r²SCAN run on Nb2CSe2 (space group P-3m1, trigonal) (remark: doubtful: it includes the strain energy of another functional's geometry) finished: formation enthalpy = -0.9 eV/atom
GGA-PBEsol run on AgZn2GaO4 (space group Aem2) (remark: doubtful: it relaxed to a cell whose proportions differ from the given one's by over 8%) finished: formation enthalpy = -1.3 eV/atom
r²SCAN run on Ag6SeO6 (space group R-3) finished: V/N = 14 Å³ per atom
GGA-PBEsol run on Cu2BiSbS2H4 (space group Amm2, orthorhombic) finished: DOS within ~0.2 eV of EF = 0.057 states/eV per atom
optB88-vdW run on Mg3CrO6 (space group R3, rhombohedral) (remark: without LO-TO splitting) finished: maximum zone-center phonon frequency (no LO-TO splitting) = 739 cm^-1
r²SCAN run on LiHg2TlTe4 (space group I-42m, tetragonal) finished: V/N = 35 Å³ per atom
GGA-PBEsol run on MgVSe2 (space group C2/m, monoclinic) finished: K0 = 77 GPa
BEEF-vdW run on Cd3Sn2S3Te2 (space group Cm, monoclinic), lattice fixed to that of Pb3Sn2S3Te2 (remark: doubtful: so small a gap may close between the k-points) finished: calculated band-gap energy = 0.1 eV
HSE run on Mn3PdNi4 (space group Pmm2, orthorhombic) (remark: not the ground state) finished: net spin moment = 1.8 μB per atom
GGA-PBEsol run on Al2BAs3 (space group Imm2, orthorhombic), shear strain of +2.25% between the [001] and [100] directions finished: lowest Γ-point phonon frequency excluding acoustic modes (imaginary reported as negative) = 88.48 cm^-1
GGA-PBEsol run on Hf6CoGa2 (space group P-62m, hexagonal) finished: DOS within ~0.2 eV of EF = 1.087 states/eV per atom
SG4 run on PdGe3P4 (space group I-42m) finished: calculated band-gap energy = 0.0 eV
vdW-DF-cx run on HfTaW2C4 (space group C2/m), +1.6% biaxial strain in the (001) plane finished: DOS within ~0.2 eV of EF = 0.244 states/eV per atom
GGA-PBEsol run on CsGdCdSe3 (space group Cmcm, orthorhombic) finished: calculated density = 5.717 g cm⁻³, average nearest-neighbor distance ⟨dNN⟩ = 2.818 Å, unit-cell edge length a = 4.254 Å, b-axis lattice constant = 15.83 Å, lattice constant c = 11.04 Å, mean Gd-site bond distance (CN = 6) = 2.911 Å [observed: density = 5.621 g/cm³ (orthorhombic, 153 K, X-ray density), a = 4.278, b = 15.832, c = 11.155 Å (153 K, diffraction, on the paper's own axes)]
Stillinger-Weber (force field) run on Cd3Zn2SSe4 (space group R3m, rhombohedral) (remark: without LO-TO splitting) finished: maximum zone-center phonon frequency (no LO-TO splitting) = 369 cm^-1
MACE-MPA-0 (machine-learned potential) run on Cr5Ir (space group P4/mmm, tetragonal), +1.5% isotropic strain within the (001) plane finished: total energy per atom referenced to zero strain = 4.655 meV per atom, average in-plane stress (σxx + σyy)/2 (tensile > 0) = 4.037 GPa
LDA run on Hg4P6N12O (space group I-43m, cubic) finished: c44 = 54.74 GPa, polycrystalline Poisson's ratio ν (Hill average) = 0.377, polycrystalline longitudinal sound velocity = 6.031 km/s, transverse sound velocity vt of the polycrystalline aggregate = 2.678 km/s, ΘD (elastic) = 386.2 K
GGA-PBEsol run on Mg4S2SeTe (space group P-4m2, tetragonal) finished: V/N = 26 Å³ per atom
HSE run on InB3N2P2 (space group Pmm2, orthorhombic), +3% isotropic strain within the (010) plane finished: calculated band-gap energy = 0.7 eV
GGA-PBEsol run on InAl3P4 (space group Amm2), +2% biaxial strain in the (100) plane finished: longest P–neighbour distance in the first coordination sphere = 2.541 Å, out-of-plane strain ε⊥ for the (100) orientation = -1.248 %
GGA-PBEsol run on CeBiTe (space group P4/nmm), -1.5% biaxial strain in the (100) plane finished: net spin moment = 0.2 μB per atom
GGA-PBEsol run on Al2B6N5P3 (space group P3m1, trigonal), +2% [1-100] uniaxial strain, lateral dimensions fixed finished: E_onset (α = 10 μm⁻¹) = 3.267 eV, reflectance at 589 nm = 23.95 %, real part of the complex refractive index at 589 nm = 2.916, 589 nm extinction coefficient = 0.038, real part of the complex refractive index at 193 nm = 3.106, 193 nm extinction coefficient = 1.598
LDA run on LiLuNiSi (space group F-43m) finished: harmonic mean of the directional hole effective masses = 0.357 m_0
SevenNet-0 (machine-learned potential) run on Hf2CAs (space group P63/mmc), on the lattice of Hf2CSb finished: K0 = 93 GPa
QSGW run on ScPbIO6 (space group P312) finished: calculated band-gap energy = 4.9 eV
SG4 run on RbUO3Cl (space group P2_1/m, monoclinic) finished: calculated band-gap energy = 1.9 eV
rev-vdW-DF2 run on CO2-III (space group Cmce, orthorhombic) finished: calculated minimum direct band gap = 6.867 eV
r²SCAN run on Na3TaSe3Te (space group Cmc2_1, orthorhombic) finished: average electron effective mass = 1.10 m_0
r²SCAN+rVV10 run on MnPd3Ni12 (space group P4/mmm, tetragonal) finished: net spin moment = 0.8 μB per atom
LDA run on ordered Ge0.5Si3.5C (space group Cm, monoclinic) (remark: doubtful: it includes the strain energy of another functional's geometry) finished: formation enthalpy = 0.2 eV/atom
PET-MAD-S 1.6 (machine-learned potential) run on Lu2Cr2C3 (space group C2/m), +0.8% biaxial strain in the (100) plane finished: total energy per atom referenced to zero strain = 0.910 meV per atom, average in-plane stress (σxx + σyy)/2 (tensile > 0) = 1.347 GPa
HSE run on PbZrN2 (space group R-3m, rhombohedral) finished: calculated band-gap energy = 0.6 eV